Ba4Ta2O9 (P63/m), -1.2% biaxial strain in the (0001) plane
functional: DFT (r2SCAN)
computed minimum direct band gap: 4.579 eV

Cd2SSe (R3m)
functional: GW (G0W0@PBE)
computed minimum direct band gap: 1.441 eV

InGaS2 (P4/mmm)
functional: DFT (PBEsol)
remark: doubtful
⟨v$_F$⟩: 8.311 10⁵ m/s

anatase vanadium(IV) oxide, fixed TiO$_2$ cell
functional: DFT (PBE)
mean NN distance: 1.955 Å
avg. NN distance at the V site (6 neighbors): 1.956 Å

WMo2S4Se2 (P3m1)
functional: DFT (LDA)
computed minimum direct band gap: 0.953 eV

ordered ZnS$_{0.6}$Te$_{0.4}$ (No. 160)
functional: DFT (PBE)
heat of formation: -0.6 eV per atom

WNbAsP$_3$ (No. 8), +1.2% isotropic strain within the (001) plane
functional: DFT (PBE)
density of states N(E) averaged over approximately E$_F$ ± 0.2 eV: 0.435 states/eV per atom

Na2CO3 (P63/mmc)
functional: DFT (PBE)
V/N: 13 Å3/atom
measured: Na2CO3 (C2/m): volume 11.56 Å³/atom (295 K, diffraction)

Ga4As3N (P-43m)
functional: optB86b-vdW
remark: doubtful
density of states N(E) averaged over approximately E$_F$ ± 0.2 eV: 0.093 states/eV per atom

Bi$_2$In$_2$Pd$_3$Co$_3$ (No. 25), +2% isotropic strain within the (010) plane
functional: PET-OMat-S (machine-learned potential)
E$_{strain}$: 8.703 meV/atom
half-trace of the in-plane stress tensor (compression negative): 3.571 GPa

CuS (P42/mmc), +1% uniaxial strain along [110]
functional: DFT (LDA)
V/N: 17 Å3/atom
measured: unstrained CuS (P63/mmc): volume 17.01 Å³/atom (diffraction)

BiSbSTe$_2$, ultrathin sheet, biaxially strained in plane by +1%
functional: revPBE
E$_{strain}$: 1.659 meV/atom
mean normal membrane stress (tension positive): 0.755 N/m

Ru$_4$YLaSb$_4$ (No. 12)
functional: DFT (PBE)
mass density: 8.529 g/cm3
mean NN distance: 2.746 Å
cell length a: 11.93 Å
b-axis length: 4.440 Å
c-axis lattice parameter: 8.867 Å
β angle of the conventional unit cell: 111.8 deg

Pb2CO3Br2 (P4/mbm), at 5 GPa
functional: HSE06@PBE
computed bandgap: 3.7 eV

Ba2SbNbO6 (Amm2)
functional: DFT (r2SCAN)
heat of formation: -2.7 eV per atom

FeCuSeTe (No. 25), -1.6% isotropic strain within the (001) plane
functional: DFT (LDA)
remark: doubtful
density of states N(E) averaged over approximately E$_F$ ± 0.4 eV: 0.426 states/eV per atom

Ag$_5$In$_3$ (No. 6)
functional: DFT (PBEsol)
computed bandgap: 0.0 eV

HfSSe (No. 6), -0.5% isotropic strain within the (001) plane
functional: PBE0@PBE
computed bandgap: 1.7 eV

carborundum (SiC) (No. 156), +0.75% isotropic strain within the (0001) plane
functional: EDIP (force field)
E$_{strain}$: 1.830 meV/atom
half-trace of the in-plane stress tensor (compression negative): 3.743 GPa

B4 magnesium monoxide
functional: GW (G0W0@PBE)
computed minimum direct band gap: 5.671 eV
measured: MgO (rocksalt, Fm-3m): band gap 7.77 eV (300 K)

L12 ZnPt$_3$
functional: PW91
density of states N(E) averaged over approximately E$_F$ ± 0.2 eV: 0.983 states/eV per atom
Voigt–Reuss–Hill shear modulus: 64.35 GPa
Young's modulus (Voigt–Reuss–Hill average): 175.2 GPa
elastic tensor component C$_{11}$: 262.4 GPa
elastic tensor component C$_{12}$: 183.8 GPa
elastic tensor component C$_{44}$: 89.53 GPa

CuFeLa$_4$O$_8$ (No. 65), +1.6% isotropic strain within the (010) plane
functional: DFT (PBE)
remark: doubtful
density of states N(E) averaged over approximately E$_F$ ± 0.4 eV: 0.068 states/eV per atom
spin polarisation of the electronic states near the Fermi level: 40.01 %

zirconium(III) nitride (ZrN) (No. 194)
functional: LAK
total DOS at the Fermi energy: 0.300 states/eV per atom

rhombohedral barium metatitanate (No. 160), +1.6% isotropic strain within the (0001) plane
functional: hybrid DFT (HSE06)
computed minimum direct band gap: 4.657 eV
measured: unstrained BaTiO3 (tetragonal, P4mm): smallest direct gap 3.05 eV (single crystal, 298 K, from k^2 extrapolation, optical absorption edge)